Calculated properties

Q: What does vdW-DF3-opt1 give for GaO [Imm2, #44] (uniaxial strain ε = -1% along [010])?
A: The computed smallest valence-to-conduction band gap at the same k-point is 1.537 eV.

Q: What does r²SCAN+rVV10 give for GaIn2Cu3O6 [C2/m, #12]?
A: The computed smallest valence-to-conduction band gap at the same k-point is 0.801 eV.

Task: estimate the r²SCAN+SOC result for Ca4S3Se [P4/mmm] (at 1 GPa).
Answer: computed smallest valence-to-conduction band gap at the same k-point 2.545 eV

Q: What does DFT-HSE06 give for ZnBaO2 [Cmcm, #63] ((010)-plane biaxial strain: +3%, cell clamped out of plane)?
A: The computed smallest valence-to-conduction band gap at the same k-point is 3.572 eV.

Task: estimate the SCAN result for Ba3AlO4F [I4/mcm].
Answer: computed smallest valence-to-conduction band gap at the same k-point 4.448 eV

Q: What does revM11 give for isokite (MgCaPO4F) (+3.38% shear, axes [100] and [010])?
A: The computed smallest valence-to-conduction band gap at the same k-point is 13.56 eV.

Task: estimate the DD-PBE0 result for CdMg2TeO6 [R3, #146].
Answer: computed smallest valence-to-conduction band gap at the same k-point 4.888 eV

Q: What does GAM give for NbTlNa2O4 [I-42m, #121]?
A: The computed smallest valence-to-conduction band gap at the same k-point is 3.522 eV.

Q: What does DFT-PBEsol give for ordered SnS1.5Se0.5 [Ima2, #46] ((001)-plane biaxial strain: -3%, cell clamped out of plane)?
A: The computed smallest valence-to-conduction band gap at the same k-point is 0.405 eV.

Q: What does DFT-HSE06 give for Al2GaP3 [I-4m2, #119] ((001) in-plane biaxial strain of +1%)?
A: The computed smallest valence-to-conduction band gap at the same k-point is 2.472 eV.

Q: What does LC-ωPBE give for Al4GaBN6 [Cm, #8]?
A: The computed smallest valence-to-conduction band gap at the same k-point is 10.56 eV.

Q: What does DFT-r2SCAN give for ZnCaO2 [I41/amd, #141]?
A: The computed smallest valence-to-conduction band gap at the same k-point is 3.636 eV.

Task: estimate the DFT-HSE06 result for MgO [P42/mnm, #136] (uniaxial strain ε = -1.5% along [110]).
Answer: computed smallest valence-to-conduction band gap at the same k-point 5.049 eV
In experiments on unstrained MgO (Fm-3m), the band gap is 7.7 eV (direct, optical).

Q: What does r²SCAN+D3(BJ) give for MgGeN2 [I-42d, #122]?
A: The computed smallest valence-to-conduction band gap at the same k-point is 3.248 eV.
In the lab, MgGeN2 (Pna21) shows a band gap of 4.28 eV (film, optical transmittance).

Task: estimate the DFT-r2SCAN result for CdZn2S2Se [I-4m2] (at 3 GPa).
Answer: computed smallest valence-to-conduction band gap at the same k-point 1.951 eV

Task: estimate the DSH result for ordered CaAs0.25P2.75 [P1, #1] ((100) in-plane biaxial strain of -1%).
Answer: computed smallest valence-to-conduction band gap at the same k-point 2.153 eV